DFT results

GGA-PBEsol run on beta-LiAsSe₂ finished: calculated electronic band gap = 0.47 eV [experiment: band gap 1.11 eV (powder)]
GGA-PBEsol run on ordered Sn₀.₂₅Ge₀.₇₅ (P3m1) finished: cell volume per atom = 25.7 A^3/atom
GGA-PBEsol run on Fe2Co (Fmmm) finished: cell volume per atom = 10.9 A^3/atom
MACE-MPA-0 (machine-learned potential) run on ordered Ga₀.₈Al₀.₂N (R3m), Si at the Ga position (site 2 of 4), 1/16 substitution finished: substitution energy = -1.01 eV
WC run on ZnSiPAs (R3m), (112̄0) face, film thickness 3.8 Å finished: EA = 4.24 eV
r2SCAN+D3(BJ) run on ordered W₀.₇₅Mo₀.₂₅Te₂ (Pmm2), Bi at the Te position (site 3 of 4), 1/16 substitution finished: calculated widest band gap in the vicinity of the Fermi level = 0.602 eV, calculated gap between the highest occupied and lowest unoccupied levels = 0.000 eV
GGA-PBE run on Mo₂Cr (I4/mmm), (110) face, film thickness 6.5 Å (remark: doubtful) finished: density of states N(E) averaged over approximately E_F ± 0.2 eV = 1.106 states/eV per atom
GGA-PBE run on PbGeC₂ (P4̄m2), neutral H interstitial, 32-atom host supercell, chemical potentials taken from the elemental phases (remark: doubtful: it includes the strain energy of another functional's geometry) finished: E_form = 1.43 eV
r²SCAN run on YScAlN₃ (P3m1), (112̄0) face, film thickness 9.5 Å finished: EA = 1.92 eV
DFT-LDA run on Mg₂ZnO₃ (P3̄m1), neutral Mg-site vacancy, supercell of 24 atoms finished: net spin magnetisation per cell = 2 Bohr magnetons, highest spin moment of any atom = 0.308 Bohr magnetons
PET-OMat-S (machine-learned potential) run on TiCrN₂ (P4/mmm), (110) face, film thickness 6.3 Å finished: specific surface energy = 0.92 J/m2
GGA-PBE run on zinc-blende AlSb, (110) face, film thickness 6.6 Å finished: VBM depth below vacuum = 4.89 eV [experiment: ionisation energy 5.22 eV ((110) face)]
PET-OMat-S+D3(BJ) (machine-learned potential) run on Li2Sr2CTe (Pmn21), neutral Te interstitial, 24-atom cell, from the pure elements finished: E_form = -0.58 eV
PET-OMat-S (machine-learned potential) run on ZrCuInBi (P4/nmm), (100) surface, 4.2 Å film finished: specific surface energy = 0.56 J/m2
GGA-PBEsol run on ordered PbTe₀.₁₂₅S₀.₁₂₅Se₀.₇₅ (P2/m) (remark: doubtful: it relaxed to a cell whose proportions differ from the given one's by over 8%) finished: cell volume per atom = 28.6 A^3/atom
HSE06@PBE run on Cd₂ZnS₂Se (P3m1), (112̄0) face, film thickness 6.2 Å finished: VBM depth below vacuum = 6.53 eV
GGA-PBEsol run on Zn3Ti2Ge3 (C2/m) finished: formation energy = -0.27 eV/atom
revPBE run on AuCd₃ (Pm3̄m), (111) face, film thickness 4.9 Å finished: workfunction = 3.88 eV
GGA-PBEsol run on Ge3Si3N8 (Pm), neutral Ge vacancy (site 3 of 3), 28-atom cell finished: net spin magnetisation per cell = 3.999 Bohr magnetons, highest spin moment of any atom = 0.704 Bohr magnetons
rev-vdW-DF2 run on SnGeSi6 (P-42m), Bi substituting for Sn, 1 in 4 (remark: doubtful: it includes the strain energy of another functional's geometry) finished: substitution energy = 1.12 eV
PBE+D3(BJ) run on SnSSe (P2/m), sheet, 2 layers finished: orientationally averaged effective hole mass (harmonic average) = 0.450 m_0
HSE run on Li₄Cu₃AgS₄ (I4̄2m) (remark: doubtful: it includes the strain energy of another functional's geometry) finished: mixing energy relative to LiCuS and LiAgS in the P42/mmc structure = 5.204 meV per atom
GGA-PBE run on Ga₅N₂P₂As (R3m), (112̄0) face, film thickness 3.6 Å finished: VBM depth below vacuum = 5.65 eV
MACE-MPA-0 (machine-learned potential) run on La3Sn4 (P21/m), Ga substituting for Sn (next to 7 La and 2 Sn), 1 in 16 finished: substitution energy = 0.25 eV
DFT-LDA run on FeNiS₄ (P2/m), (110) face, film thickness 5.4 Å (remark: doubtful) finished: specific surface energy = 0.63 J/m2
r2SCAN+SOC run on Si₆C₃SnGe₂ (Cm), (010) face, film thickness 10.8 Å finished: density of states N(E) averaged over approximately E_F ± 0.2 eV = 0.200 states/eV per atom
GGA-PBE run on Ti3Cu2Al (Pmmn) finished: density of states N(E) averaged over approximately E_F ± 0.4 eV = 0.610 states/eV per atom
GGA-PBEsol run on CuMnAs (P4/nmm), (100) face, film thickness 5.3 Å (remark: not the ground state) finished: workfunction = 4.53 eV
GGA-PBEsol run on ordered Hf₀.₅Ti₀.₅GeSi (C2), (100) face, film thickness 6.5 Å finished: specific surface energy = 1.80 J/m2
PET-MAD-S 1.6 (machine-learned potential) run on Pb₆Se₂STe₃ (Cm) finished: bulk elastic modulus = 43 GPa
r2SCAN+D3(BJ)-ATM run on In4AlGaN6 (Cm) finished: cell volume per atom = 13.8 A^3/atom
DFT-LDA run on In (I4/mmm), Cd on a lattice site, 1/27 substitution (remark: doubtful: it includes the strain energy of another functional's geometry) finished: substitution energy = 0.16 eV